Simulation summary

When C49 HfSi₂ (Cmcm) ((010) in-plane biaxial strain of +1.5%) is calculated with DFT-PBEsol, the volume is 16.1 Å³ per atom. Experiment gives unstrained HfSi2 (Cmcm) a volume of 16.23 Å³/atom (diffraction). We ran MACE-MPA-0 (machine-learned potential) on Ga₂Al₃P₃As₂ (R3m) ((0001) in-plane biaxial strain of +1%) and found that its volume is 22.2 Å³ per atom.